monoclinic Ag₅BiF₈ (space group No. 12), on the lattice of Ag5InF8 / PBEsol / lowest optical phonon frequency at Γ (imaginary shown as negative): -43.77 cm⁻¹
cubic TaCo (space group No. 221), on the lattice of VCo / mTASK / mean density of states in a window of roughly ±0.2 eV centred on EF: 0.287 states/eV per atom / ⟨vF⟩: 6.489 10⁵ m/s / spin polarization near EF: 30.97 % / largest on-site spin moment: 1.602 Bohr magnetons
Pb2Nb2O7 (space group Cmc21) / BLYP (remark: doubtful: it includes the strain energy of another functional's geometry) / ΔHf: -2.28 eV per atom
chalcopyrite MgGeP₂, +1.6% uniaxial strain along [001] / r2SCAN / strain energy Es: 0.811 meV per atom / σ (uniaxial, tension positive): 0.755 GPa
α-Sr₂VO₄, +1.6% biaxial strain in the (100) plane / r2SCAN / calculated VBM–CBM gap: 0.00 eV; vs expt.: Sr2VO4 (I4/mmm): band gap 0.2 eV (film, optical conductivity)
NaGaO2 (space group R-3m), +2% biaxial strain in the (0001) plane / PBEsol / εs: 12.1
monoclinic Hg₄S₂SeTe (space group No. 8), on the lattice of Cd4S2SeTe / PBEsol (remark: without LO-TO splitting) / ω_max(Γ): 261 cm⁻¹
SrCaPt3Zn (space group R3m), at 10 GPa / AM05 / V/N: 17.4 Å³ per atom
tetragonal Ta₂Pd (space group No. 129) / PBEsol / lowest optical phonon frequency at Γ (imaginary shown as negative): 82.32 cm⁻¹
rhombohedral ordered CdSe₀.₈Te₀.₂ (space group No. 160) / r2SCAN / directionally averaged hole effective mass (harmonic mean): 0.280 mₑ
ecandrewsite (ZnTiO₃), +2.4% biaxial strain in the (0001) plane, other dimensions held / PBEsol / strain energy Es: 17.69 meV per atom / mean in-plane stress (negative in compression): 10.98 GPa
GdIr2Ga2 (space group I4/mmm) / OFR2 / V/N: 17.6 Å³ per atom